First-principles data

* CdC6H6O6N2·5H2O (space group C2/c): r²SCAN+rVV10 volume 8.6 Å³/atom; vs expt.: volume 9.24 Å³/atom (293 K, diffraction)
* K2Te3 (space group Pnma): r²SCAN+rVV10 volume 36.8 Å³/atom; vs expt.: volume 38.32 Å³/atom (diffraction)
* Nb3P (space group P42/n), spin polarization neglected: r2SCAN volume 16.4 Å³/atom
* SrAgIn4 (space group Cmcm): r²SCAN+rVV10 volume 25.4 Å³/atom
* CuAs2O6 (space group C2/m): r²SCAN+U volume 9.9 Å³/atom
* C4S2F12 (space group P21/c): r²SCAN+rVV10 volume 12.2 Å³/atom
* Mo3S4 (space group R-3): r²SCAN+rVV10 volume 19.0 Å³/atom; vs expt.: volume 18.99 Å³/atom (diffraction)
* Ca(N3)2 (space group Fddd): r2SCAN volume 13.2 Å³/atom